{"compound": "cubic Laves phase ScCo2", "system": "FM state", "method": "DFT-PBEsol", "volume [Å³ per atom]": 13.0, "experiment": "ScCo2 (Fd-3m): volume 13.63 Å³/atom (diffraction)"}
{"compound": "NiPdIn2", "space_group": "Pmm2, #25", "system": "+0.5% (001) biaxial strain", "method": "r2SCAN+rVV10", "volume [Å³ per atom]": 16.2}
{"compound": "Ba2ZrSnO6", "space_group": "P4/mmm", "method": "SevenNet-l3i5 (machine-learned potential)", "volume [Å³ per atom]": 15.0}
{"compound": "beta-Li3TaO4", "space_group": "C2/c, #15", "system": "at 2.5 GPa", "method": "DFT-PBEsol", "volume [Å³ per atom]": 9.1, "experiment": "Li3TaO4 (C2/c) at ambient pressure: volume 9.43 Å³/atom (293 K, diffraction)"}
{"compound": "Zr2Nb2Ta4SiGe3", "space_group": "I4mm", "system": "+1.6% uniaxial strain along [001]", "method": "DFT-r2SCAN", "volume [Å³ per atom]": 17.9}
{"compound": "TaPt3Se8", "space_group": "C2/m", "system": "+0.8% uniaxial strain along [001]", "method": "HSE06+D3(BJ)", "volume [Å³ per atom]": 20.3}
{"compound": "Pb3MgS4", "space_group": "Pmn21, #31", "method": "DFT-HSE06", "volume [Å³ per atom]": 25.3}
{"compound": "Lu2Cu2SrPbS6", "space_group": "Amm2, #38", "system": "ε_[100] = +1.5%, uniaxial", "method": "DFT-r2SCAN", "volume [Å³ per atom]": 21.2}
{"compound": "ordered TiIn0.5Al0.5", "space_group": "P4/mmm, #123", "system": "-0.8% (100) biaxial strain", "method": "MACE-MPA-0 (machine-learned potential)", "volume [Å³ per atom]": 17.4}
{"compound": "SNF", "space_group": "P-421c, #114", "method": "vdW-DF2", "volume [Å³ per atom]": 14.5}
{"compound": "ordered In0.25Ga0.75As0.75Sb0.25", "space_group": "P3m1, #156", "method": "BEEF-vdW", "volume [Å³ per atom]": 27.3}
{"compound": "TlPbBr3", "space_group": "Pnma, #62", "method": "DFT-r2SCAN", "volume [Å³ per atom]": 33.8}
{"compound": "Ba2OsP2", "space_group": "I4/mmm, #139", "system": "at 4 GPa", "method": "TM", "volume [Å³ per atom]": 27.3}
{"compound": "AgGaS2", "space_group": "P3m1", "system": "-1.5% uniaxial strain along [11-20]", "method": "DFT-r2SCAN", "volume [Å³ per atom]": 18.9, "experiment": "unstrained AgGaS2 (I-42d): volume 21.30 Å³/atom (diffraction)"}
{"compound": "CoFe", "space_group": "P-3m1, #164", "method": "DFT-r2SCAN", "volume [Å³ per atom]": 11.4, "experiment": "CoFe (Pm-3m): volume 11.66 Å³/atom (diffraction)"}
{"compound": "Si5C3", "space_group": "P-4m2, #115", "system": "at 6 GPa", "method": "DFT-PBEsol", "volume [Å³ per atom]": 11.4}